We ran r2SCAN+D3(BJ) on GeBiSe3 [No. 148] and found that its calculated smallest direct gap is 0.654 eV.
We ran WC on TaNiAl [No. 187] and found that its density of states within about 0.2 eV of the Fermi level is 0.822 states/eV per atom and its mean Fermi velocity is 2.302 10⁵ m/s.
When LiRh2Al [Fm-3m] (on the lattice of MnRh2Al) is calculated with HSE06 (remark: without LO-TO splitting), the top optical phonon is 411 cm⁻¹.
In the lab, unstrained LuVO4 (I41/amd) shows a band gap of 3.79 eV (normal-incidence reflectance maximum). We ran HSE06 on zircon lutetium orthovanadate (uniaxially strained by -1% along [110]) and found that its calculated smallest direct gap is 4.479 eV.
When ScTiRh [No. 129] is calculated with PBEsol, the density of states within about 0.2 eV of the Fermi level is 0.946 states/eV per atom, the shear modulus (Hill average) is 51.24 GPa, the Young's modulus (Hill average) is 132.9 GPa, the elastic constant C11 is 220.7 GPa, the elastic constant C12 is 53.10 GPa and the elastic constant C13 is 70.88 GPa.
As measured, unstrained YC2 (I4/mmm) has a volume of 13.95 Å³/atom (diffraction). When tetragonal YC2 [I4/mmm] (-2% biaxial strain in the (001) plane) is calculated with PET-OMat-S (machine-learned potential), the volume is 13 Å³ per atom.
When SrCd3In6O12Te [No. 160] is calculated with HSE06 (remark: doubtful: it includes the strain energy of another functional's geometry), the energy of mixing from Sr4In6O12Te and Cd4In6O12Te in the I-43m structure is 2.071 meV/atom.
We ran PBEsol on Ba2CaNbO6 [No. 12] (uniaxially strained by -3% along [100]) and found that its lowest optical phonon at the zone centre (negative if imaginary) is 44.90 cm⁻¹.